First-principles data

With DFT (PBEsol), we obtain for Zn2Gd (Fd-3m) (remark: not the ground state) a crystallographic density D_x of 8.601 g/cc, a mean NN distance of 2.854 angstrom, a lattice parameter a of 7.634 angstrom and an average of the 6 shortest interatomic distances from the Zn site of 2.699 angstrom.
With r²SCAN+D3(BJ), we obtain for CuSiO3 (Pmma) (remark: not the ground state) a magnetic moment per atom of 0.20 μB/atom.
Calculations on RbK2Cu3P2 (R-3m) (+2.25% uniaxial deformation along [11-20], cell otherwise fixed) with HSE06 hybrid DFT (remark: doubtful) yield a harmonic mean of the directional hole effective masses of 0.894 mₑ.
Calculations on Mg2Sc2O5 (P63/mmc) with HSE06 hybrid DFT yield an enthalpy of formation of -3.24 eV/atom.
Calculations on BaLaFeSnO6 (Pc) with CAM-B3LYP (remark: not the ground state) yield a calculated band gap E_g of 6.17 eV.
Calculations on Nb6AgHg3 (Amm2) with r²SCAN+SOC yield a volume of 18.7 A^3/atom.
Calculations on CoNi6Sb (P4/mmm) with DFT (PBEsol) yield a min. optical phonon freq. at Γ (imag. as negative) of 117.9 1/cm.
With rev-vdW-DF2, we obtain for In2Ga4Te5Se (Cm) a volume of 31.3 A^3/atom.
Calculations on Ti2ZrMoTe8 (P2/m) with mBEEF yield an electronic density of states near the Fermi level (within about 0.4 eV) of 0.392 states/eV per atom, a spin polarization near the Fermi level of 29.51 % and a maximum atom-resolved spin moment of 2.045 μB.
Calculations on cubic NbC with HSE06 hybrid DFT yield a bulk modulus B of 332 GPa. In the lab, it shows a bulk modulus of 296 GPa.
With r2SCAN meta-GGA, we obtain for B2 TiRu (Pm-3m) (+6.75% shear strain between [110] and [001]) an optical reflectivity at a wavelength of 589 nm of 59.20 %, a k (589 nm) of 3.429 and a RI at 193 nm of 0.858.
With r2SCAN meta-GGA, we obtain for Ca3HfGeO7 (I4mm) an enthalpy of formation of -3.05 eV/atom.
Calculations on ordered In0.5Al0.5Cl3 (C2) (+1% axial strain in the [100] direction) with HSE06+D3 yield an energy at which optical absorption first reaches 10 per micrometre of 5.624 eV, an optical reflectivity at a wavelength of 589 nm of 7.896 %, a RI at 589 nm of 1.782, a k (589 nm) of 0.000, a RI at 193 nm of 2.024 and a k (193 nm) of 0.372.
With PET-OMat-S (machine-learned potential), we obtain for L12 UIr3 a volume of 16.6 A^3/atom. Experimentally, it has a volume of 16.28 Å³/atom (diffraction).
With DFT (PBEsol), we obtain for La2NiSnO6 (P4/mmm) (at 3 GPa) an electronic density of states near the Fermi level (within about 0.2 eV) of 0.157 states/eV per atom, a spin polarization near the Fermi level of 10.33 % and a maximum atom-resolved spin moment of 0.425 μB.
Calculations on CsMnVF6 (P312) with r2SCAN meta-GGA yield a lattice parameter a of 5.517 angstrom, a unit-cell parameter c of 6.380 angstrom, a crystallographic density D_x of 3.483 g/cc and a mean NN distance of 2.087 angstrom.